compound  space group  theory  remark  volume [Å³ per atom]  lab value
TaTiV$_{3}$W  R3m  PET-OMAD-S (machine-learned potential)  -  15.1  -
Hf3PtS8  P2/m  r2SCAN+D3(BJ)  -  21.6  -
Mg5Ag4Zn  P4/mmm  r2SCAN+rVV10  -  17.7  -
ordered Sn$_{1.5}$Si$_{1.5}$N$_{4}$  Cc  LDA  -  13.0  -
Ca5In  P-1  HSE06  -  38.2  -
HfSnS4  P21/m  rev-vdW-DF2  -  22.7  -
barium nickelate (BaNiO3)  P63mc, No. 186  r2SCAN  doubtful  13.2  volume 13.20 Å³/atom (diffraction)
Rb$_{3}$K$_{2}$CuAsP  R3m  WC  -  31.1  -
Ti$_{3}$NiAgAl  I4/mmm  r2SCAN  -  15.5  -
Pt$_{3}$Pd$_{2}$Zn$_{4}$  P$\bar{3}$m1  r2SCAN+D3(BJ)-ATM  -  14.1  -
orthorhombic YPdAl  -  PET-OMat-S (machine-learned potential)  -  20.0  -
Co$_{3}$ZnGa$_{2}$  P4/mmm  r2SCAN  -  11.4  -